Calculated properties

When L12 TiAl3 (Pm-3m) is calculated with HISS+SOC (remark: without LO-TO splitting), the top optical phonon is 364 cm-1. We ran PBEsol on monoclinic Al₂Ir (C2/m, no. 12) (remark: without LO-TO splitting) and found that its top optical phonon is 419 cm-1. When trigonal In₂SSnTe₂ (P3m1, no. 156) is calculated with PBEsol (remark: without LO-TO splitting), the top optical phonon is 161 cm-1. We ran r2SCAN on tetragonal AsGa₂InP₂ (I-4m2, no. 119) (remark: without LO-TO splitting) and found that its top optical phonon is 356 cm-1. When orthorhombic RuZr₃ (Immm, no. 71) is calculated with r2SCAN (remark: without LO-TO splitting), the top optical phonon is 219 cm-1. We ran PBEsol on trigonal BaO₉Sn₂Sr₂Zr (P3m1, no. 156) (remark: without LO-TO splitting) and found that its top optical phonon is 809 cm-1. When tetragonal CrNi₃Zn₂ (P4/mmm, no. 123) (on the lattice of MoNi3Zn2) is calculated with PBEsol (remark: without LO-TO splitting), the top optical phonon is 259 cm-1. When monoclinic PtS₂Se₂Ti (Cm, no. 8) is calculated with PET-MAD-S 1.6+D3(BJ) (machine-learned potential) (remark: without LO-TO splitting), the top optical phonon is 400 cm-1. When cubic AuCuMgSc (F-43m, no. 216) is calculated with HSE06 (remark: without LO-TO splitting), the top optical phonon is 259 cm-1. We ran LDA on wurtzite gallium arsenide (remark: without LO-TO splitting) and found that its top optical phonon is 275 cm-1. Experiment gives GaAs (P63mc) a highest zone-centre phonon of 267 cm⁻¹ (nanostructure, Raman scattering at room temperature). When HfThCl8 (I-4m2) (+1% biaxial strain in the (110) plane) is calculated with PBEsol (remark: without LO-TO splitting), the top optical phonon is 343 cm-1. When hexagonal NSn (P-62m, no. 189) is calculated with LDA (remark: without LO-TO splitting), the top optical phonon is 414 cm-1. We ran PBEsol on Sc2Ag3 (I4/mmm) (at 10 GPa) (remark: without LO-TO splitting) and found that its top optical phonon is 266 cm-1. When tetragonal B₃CPt₈ (P422, no. 89) (on the lattice of Fe8B3C) is calculated with PBEsol (remark: without LO-TO splitting), the top optical phonon is 773 cm-1. When TiGeO4 (Cmmm) (at 5 GPa) is calculated with r2SCAN (remark: without LO-TO splitting), the top optical phonon is 851 cm-1. We ran MACE-MPA-0 (machine-learned potential) on Hf4PtAg (P4/mmm) (remark: without LO-TO splitting) and found that its top optical phonon is 162 cm-1. We ran PET-MAD-S 1.6 (machine-learned potential) on SnSi4C5 (P3m1) (remark: without LO-TO splitting) and found that its top optical phonon is 935 cm-1. When trigonal CHf₂Ti₂ (P-3m1, no. 164) is calculated with r2SCAN (remark: without LO-TO splitting), the top optical phonon is 578 cm-1. When cubic RhTeY (F-43m, no. 216) is calculated with PBEsol (remark: without LO-TO splitting), the top optical phonon is 189 cm-1. When trigonal MoS₃TeZr (P3m1, no. 156) (at 4 GPa) is calculated with r2SCAN+D3(BJ) (remark: without LO-TO splitting), the top optical phonon is 453 cm-1. When Zr2TaNbO8F2 (P2) (+0.75% biaxial strain in the (001) plane) is calculated with r2SCAN (remark: without LO-TO splitting), the top optical phonon is 907 cm-1. When rhombohedral ordered Ga₀.₄Al₀.₆N (R3m, no. 160) is calculated with PET-OMat-S+D3(BJ) (machine-learned potential) (remark: without LO-TO splitting), the top optical phonon is 821 cm-1. We ran EAM (force field) on cubic AgPd₇ (Fm-3m, no. 225) (remark: without LO-TO splitting) and found that its top optical phonon is 217 cm-1. We ran rVV10 on 1T-zirconium disulfide (remark: without LO-TO splitting) and found that its top optical phonon is 311 cm-1. Measurements on ZrS2 (P-3m1) find a highest zone-centre phonon of 335 cm⁻¹ (Raman at room temperature). When GaAl2As3 (C222) is calculated with PBEsol (remark: without LO-TO splitting), the top optical phonon is 377 cm-1. When NaCdBi (F-43m) is calculated with SOGGA (remark: without LO-TO splitting), the top optical phonon is 165 cm-1. When orthorhombic CNbZr₂ (Cmcm, no. 63) (+1% biaxial strain in the (010) plane) is calculated with HSE06 (remark: without LO-TO splitting), the top optical phonon is 502 cm-1. We ran PBEsol on Ag5Cu3 (P4/mmm) (-0.75% uniaxial strain along [110]) (remark: without LO-TO splitting) and found that its top optical phonon is 232 cm-1. When tetragonal BaCa₂OSb₂Sr (I4mm, no. 107) (-1.2% biaxial strain in the (001) plane) is calculated with HSE06 (remark: without LO-TO splitting), the top optical phonon is 307 cm-1. When rhombohedral AlN₄Sc₂Y (R-3m, no. 166) (+1.6% biaxial strain in the (10-10) plane, other dimensions held) is calculated with r2SCAN (remark: without LO-TO splitting), the top optical phonon is 664 cm-1. We ran HSE06 on cubic AgF₆Fr₂Ga (Fm-3m, no. 225) (+1.5% biaxial strain in the (111) plane) (remark: without LO-TO splitting) and found that its top optical phonon is 492 cm-1. We ran HSE06 on monoclinic CsF₆Pb₂Rb (Pm, no. 6) (remark: without LO-TO splitting) and found that its top optical phonon is 442 cm-1.